DFT results

F5Fr2Rh (space group No. 123), (001)-plane biaxial strain: -3%, cell clamped out of plane by r²SCAN (remark: without LO-TO splitting) -> top optical phonon 516 cm⁻¹
BrHSTl2 (space group No. 11), uniaxially strained by +2% along [100], zero transverse strain by r²SCAN (remark: without LO-TO splitting) -> top optical phonon 2622 cm⁻¹
MgSrCu2 (space group P63/mmc) by GGA-PBEsol (remark: without LO-TO splitting) -> top optical phonon 305 cm⁻¹
CdClIO2PbSr (space group No. 8) by GGA-PBEsol (remark: without LO-TO splitting) -> top optical phonon 513 cm⁻¹
alpha-AuF6O2 by HSE06+D3(BJ) (remark: without LO-TO splitting) -> top optical phonon 2007 cm⁻¹
GeF4 (space group I-43m) by rVV10 (remark: without LO-TO splitting) -> top optical phonon 701 cm⁻¹
YTiN2 (space group R-3m) by PET-MAD-S 1.6 (machine-learned potential) (remark: without LO-TO splitting) -> top optical phonon 608 cm⁻¹
Fe2MnPt3 (space group No. 123) by GGA-PBEsol (remark: not the ground state; without LO-TO splitting) -> top optical phonon 222 cm⁻¹
Mg2NaP2Rb (space group No. 99) by r²SCAN (remark: without LO-TO splitting) -> top optical phonon 354 cm⁻¹
Ca2CuO3 (space group No. 71), -1% uniaxial strain parallel to [100] by PET-OMat-S (machine-learned potential) (remark: without LO-TO splitting) -> top optical phonon 625 cm⁻¹ [measured: unstrained Ca2CuO3 (Immm): highest zone-centre phonon 670 cm⁻¹ (powder, FTIR transmission)]
ScAlO3 (space group P21/m) by rigid-ion Morse (force field) (remark: without LO-TO splitting) -> top optical phonon 858 cm⁻¹
AlGa3In2P6 (space group No. 25) by GFN1-xTB (tight binding) (remark: without LO-TO splitting) -> top optical phonon 400 cm⁻¹
Al2BNP2 (space group No. 8) by PET-MAD-S 1.6 (machine-learned potential) (remark: without LO-TO splitting) -> top optical phonon 816 cm⁻¹
Al2Ga2P3Sb (space group No. 5), under 3 GPa pressure by GFN1-xTB (tight binding) (remark: without LO-TO splitting) -> top optical phonon 439 cm⁻¹
As5BGa4 (space group No. 119) by PET-OMAD-S (machine-learned potential) (remark: without LO-TO splitting) -> top optical phonon 561 cm⁻¹
CaCsF6Sc (space group No. 174) by r²SCAN (remark: without LO-TO splitting) -> top optical phonon 448 cm⁻¹